- orthorhombic AuF2 [Cmce, #64], -2% strain applied along the [001] axis: vdW-DF2 cell volume per atom 15.9 Å³/atom
- alpha-MnSe [Fm-3m]: r2SCAN+SOC (remark: not the ground state) magnetic moment 2.50 μB per atom
- trigonal SnGeSi4 [P3m1, #156], at 2 gigapascals: optB88-vdW theoretical band gap 0.18 eV
- hexagonal RbCdCl3 [P63/mmc, #194], (10-10) biaxial strain, ε = +1.5%: DFT (PBEsol) strain energy per atom 1.264 meV per atom, mean in-plane stress σ∥ (positive = tensile) 0.461 GPa
- Sc3AlC [P63/mmc], on the lattice of Sc3AlO: HSE12 theoretical band gap 0.00 eV
- Cd3Zn4Se7 [R3m], -1% biaxial strain in the (0001) plane: DFT (r2SCAN) (remark: without LO-TO splitting) ω_max(Γ) 242 cm⁻¹
- rhombohedral LaFClI [R3m, #160]: DFT (LDA) (remark: doubtful) effective mass of electrons 3.62 m_0
- tetragonal Sr4SbPBr2 [I-4m2, #119], at 4 gigapascals: DFT (PBEsol) theoretical band gap 0.54 eV
- triclinic ZrTi3S8 [P1, #1]: PET-OMAD-S (machine-learned potential) bulk modulus 82 GPa
- brownmillerite Sr2In2O5 [Ima2], -1% uniaxial strain along [001]: DFT (r2SCAN) longest center-to-vertex distance in the In coordination polyhedron 2.265 angstrom, average strain perpendicular to the loading direction 0.289 %
- NaAgCdSnS4 [I-4]: BLYP formation energy from the elements -0.64 eV/atom
- hexagonal CrSnO2 [P63/mmc, #194]: HISS magnetic moment 0.74 μB per atom
- rhombohedral Y2CBr2 [R-3m, #166]: r2SCAN+D3(BJ) unit cell dimension a 3.749 angstrom, unit-cell parameter c 29.14 angstrom, density 4.910 g/cm³, average nearest-neighbor distance ⟨dNN⟩ 2.681 angstrom; vs observed: a = 3.755, c = 29.125 Å (3-layer polytype)
- cubic BaSr3O4 [Pm-3m, #221], (001) in-plane biaxial strain of +2%, no out-of-plane cell relaxation: hybrid DFT (HSE06) average nearest-neighbor distance ⟨dNN⟩ 2.632 angstrom, minimum first-shell distance around Sr 2.632 angstrom, longest center-to-vertex distance in the Sr coordination polyhedron 2.684 angstrom
- Mg2Zn2STe2Se [Pm]: DFT (r2SCAN) lowest optical-branch frequency at the BZ center (negative for an imaginary mode) 43.88 cm⁻¹
- cubic Rb3BiSe4 [I-43m, #217]: hybrid DFT (HSE06) formation energy from the elements -0.85 eV/atom
- monoclinic TaIr2 [P2/m, #10]: DFT (PBEsol) theoretical band gap 0.00 eV
- tetragonal Ti2NiAg [P4mm, #99]: DFT (PBEsol) density of electronic states g(E) within roughly 0.2 eV on either side of the Fermi level 0.626 states/eV per atom, mean carrier speed at the Fermi energy 3.240 10⁵ m/s, G_Hill 58.63 GPa, aggregate Young's modulus Y (VRH) 154.8 GPa, elastic stiffness coefficient c11 201.0 GPa, elastic stiffness coefficient c12 115.4 GPa
- 1:2 ordered perovskite Ba3CaTa2O9, applied [1-100]–[11-20] shear of +1.5%: DFT (PBEsol) lowest optical-branch frequency at the BZ center (negative for an imaginary mode) -29.09 cm⁻¹, average high-frequency dielectric constant 4.625, long-wavelength refractive index n∞ averaged over polarisation directions 2.151
- trigonal HfWPtS6 [P3m1, #156]: r2SCAN+rVV10 formation energy from the elements -0.97 eV/atom
- tetragonal Mg5Au [P4/mmm, #123]: DFT (PBEsol) formation energy from the elements -0.20 eV/atom
- RbAlTe2 [C2/c]: DFT (PBEsol) average high-frequency dielectric constant 5.227, long-wavelength refractive index n∞ averaged over polarisation directions 2.286
- Pb4CGe3 [P-4m2]: DFT (r2SCAN) density of electronic states g(E) within roughly 0.2 eV on either side of the Fermi level 0.234 states/eV per atom
- monoclinic Cu2NiZrO4 [P2/m, #10]: DFT (PBEsol) formation energy from the elements -1.54 eV/atom
- tetragonal Be2SSe [I-42d, #122]: mTASK (remark: doubtful) effective mass of electrons 0.34 m_0
- tetragonal Zr2TiAu [P4/mmm, #123], (100) biaxial strain, ε = +0.8%: DFT (r2SCAN) (remark: doubtful) mean carrier speed at the Fermi energy 2.543 10⁵ m/s
- tetragonal LaCo2Ge2 [I4/mmm, #139]: DFT (PBEsol) (remark: without LO-TO splitting) ω_max(Γ) 287 cm⁻¹
- monoclinic NaAgF2 [P21/m, #11], -1% strain applied along the [100] axis: DFT (r2SCAN) (remark: without LO-TO splitting) ω_max(Γ) 314 cm⁻¹
- Li4Se3S [P3m1], +1.8% shear strain between [0001] and [11-20]: DFT (r2SCAN) (remark: without LO-TO splitting) ω_max(Γ) 358 cm⁻¹
- tetragonal MoTa2W3 [P4/mmm, #123]: optB88-vdW theoretical band gap 0.00 eV
- CoO [Cmc21]: DFT (r2SCAN) (remark: doubtful: it relaxed to a cell whose proportions differ from the given one's by over 8%) magnetic moment 0.00 μB per atom
- BaSrC2O6 [P21/m]: DFT (PBEsol) effective mass of electrons 0.86 m_0